With r²SCAN, we obtain for NbZr4N5 in R-3m a ΔE_f of -1.8 eV/atom.
With PBE, we obtain for InTlSSe in P4/mmm a mean atomic volume of 26 Å³/atom.
Calculations on rutile TiO2 in P4_2/mnm (-1% uniaxial strain along [001]) with Buckingham (force field) yield a strain energy per atom of 1.166 meV per atom and a uniaxial tensile stress (negative in compression) of -3.702 GPa.
Calculations on Sn6GeC9 in R3m with PET-MAD-S 1.6 (machine-learned potential) yield a ΔE_f of 1.0 eV/atom.
With SevenNet-0 (machine-learned potential), we obtain for CuCdPdBa in F-43m a mean atomic volume of 24 Å³/atom.
Calculations on TiMo2SnS8 in C2/m (+1.6% biaxial strain in the (001) plane, other dimensions held) with GFN1-xTB (tight binding) yield a calculated band gap of 0.0 eV.
With PBE, we obtain for MoGeSi in Cmmm (+2.4% uniaxial strain along [001], other dimensions held) an electronic DOS in a window of about ±0.2 eV centered on the Fermi energy of 0.143 states/eV per atom, a strain energy per atom of 9.491 meV per atom and a uniaxial tensile stress (negative in compression) of 8.663 GPa.
Calculations on ordered InP0.5As0.5 in Cm with r²SCAN yield a mean atomic volume of 27 Å³/atom.
With PBE, we obtain for ordered Ba0.5Sr0.5Cl2 in P4/mmm (remark: doubtful) an electron band mass of 0.74 m_e.
With PBE, we obtain for Al2Sc2YAs5 in R3m an electronic DOS in a window of about ±0.2 eV centered on the Fermi energy of 0.182 states/eV per atom.
With HSE06@PBE, we obtain for GeO2 in Cc (-0.75% biaxial strain in the (001) plane) a calculated band gap of 5.2 eV. In the lab, unstrained GeO2 (rutile, P42/mnm) shows a band gap of 4.68 eV.
Calculations on Ni6Fe5Mn in P4/mmm (-2% biaxial strain in the (001) plane) with PBEsol yield an electronic DOS in a window of about ±0.4 eV centered on the Fermi energy of 0.972 states/eV per atom, a degree of spin polarisation around E_F of -4.97 %, a maximum site-projected spin moment of 2.459 μB and an avg. in-plane stress (+ = tension) of -6.609 GPa.
With PBEsol, we obtain for Zn2Cd3MgS6 in P3m1 an incompressibility of 65 GPa.
With PBE, we obtain for wurtzite InSb (-1.5% biaxial strain in the (0001) plane) a frequency of the lowest Γ-point optical mode (negative values denote imaginary frequencies) of 29.37 cm⁻¹.
Calculations on PtHfS4 in P2/m (+1.5% biaxial strain in the (100) plane) with PET-MAD-S 1.6+D3(BJ) (machine-learned potential) yield a strain energy per atom of 3.795 meV per atom and an avg. in-plane stress (+ = tension) of 1.961 GPa.
Calculations on γ-CuI in F-43m (-0.75% biaxial strain in the (111) plane) with PBEsol yield an a-axis length of 5.925 Å, a mass per unit volume of 6.081 g/cc, an average nearest-neighbor distance ⟨d_NN⟩ of 2.565 Å, a shortest I–neighbor distance in the first coordination shell of 2.565 Å, a longest I bond length in the first coordination shell of 2.567 Å and a strain perpendicular to the (111) plane of 0.624 %. As measured, unstrained CuI (cF8, F-43m) has a = 6.04 Å. As measured, unstrained CuI (marshite, F-43m) has a density of 5.62 g/cm³ (298 K).
With PBE, we obtain for SnHfSi2O8 in I-4m2 (+3% biaxial strain in the (110) plane) an a-axis length of 6.615 Å, a lattice constant c of 6.248 Å, a mass per unit volume of 5.860 g/cc, an average nearest-neighbor distance ⟨d_NN⟩ of 1.744 Å, a shortest Sn–neighbor distance in the first coordination shell of 2.137 Å and a longest Sn bond length in the first coordination shell of 2.349 Å.
Calculations on Ta2O5 in Cmmm (+3% uniaxial strain along [100]) with PBE yield a frequency of the lowest Γ-point optical mode (negative values denote imaginary frequencies) of -72.69 cm⁻¹.
With PBEsol, we obtain for W5Nb in Cmmm (at 12 GPa) a calculated band gap of 0.0 eV.
Calculations on Mg2ZnO3 in P-3m1 (+0.75% biaxial strain in the (0001) plane) with PET-OMat-S (machine-learned potential) yield a mean atomic volume of 10 Å³/atom.
With PBE0@PBE, we obtain for a 2D form of ZrS2 (+1% biaxial strain in its plane) a calculated band gap of 2.9 eV.
With PBE, we obtain for SnTiSr2O6 in P4/mmm (+6.75% shear strain between [110] and [001]) an electron band mass of 0.41 m_e.
With GFN1-xTB (tight binding), we obtain for 2H-GaAs a transverse sound velocity v_t of the polycrystalline aggregate of 2.456 km/s and a Θ_D (elastic) of 281.9 K. When GaAs (F-43m) is measured, the transverse speed of sound is 3.35 km/s (single crystal, 300 K, piezoelectrically active shear mode) and the Debye temperature is 360 K (300 K).
Calculations on HgCoMn4O8 in F-43m with PBE+U yield a mean atomic volume of 12 Å³/atom.
Calculations on CdPbSe2 in R-3m with revPBE (remark: without LO-TO splitting) yield a maximum zone-center phonon frequency (no LO-TO splitting) of 143 cm⁻¹.
Calculations on CeRu2Si2 in I4/mmm with rSCAN yield a calculated band gap of 0.0 eV. Experimentally, it has a band gap of 0 eV (a metal, no gap).
Calculations on AlSc2YN4 in P1 (P1 order with 50% unlike pairs) with PET-OMAD-S (machine-learned potential) yield an energy relative to the Cm ordering with 54% unlike pairs of 13.18 meV per atom.
With PBEsol+U, we obtain for ordered Cd0.5Zn0.5WO4 in P2 (+0.8% biaxial strain in the (100) plane) a calculated direct band gap of 2.965 eV.
With r²SCAN, we obtain for AgW3 in P2/m an electronic DOS in a window of about ±0.2 eV centered on the Fermi energy of 0.620 states/eV per atom and a ⟨v_F⟩ of 3.862 10⁵ m/s.
With SevenNet-l3i5 (machine-learned potential), we obtain for V6AlAs in Pm-3 (remark: without LO-TO splitting) a maximum zone-center phonon frequency (no LO-TO splitting) of 343 cm⁻¹.
With PBEsol, we obtain for Ni2CoHfSi4 in Pm (-2% uniaxial strain along [100]) an a-axis length of 5.146 Å, a b of 3.672 Å, a lattice constant c of 5.542 Å, a mass per unit volume of 7.573 g/cc, an average nearest-neighbor distance ⟨d_NN⟩ of 2.318 Å and a shortest Co–neighbor distance in the first coordination shell of 2.197 Å.
Calculations on a sheet of MoWS4 with PBE yield an average nearest-neighbor distance ⟨d_NN⟩ of 2.414 Å, a thickness excluding van der Waals radii of 3.133 Å, an a-axis length of 3.186 Å, a b of 5.519 Å and an avg. NN distance at the W site (6 neighbors) of 2.415 Å.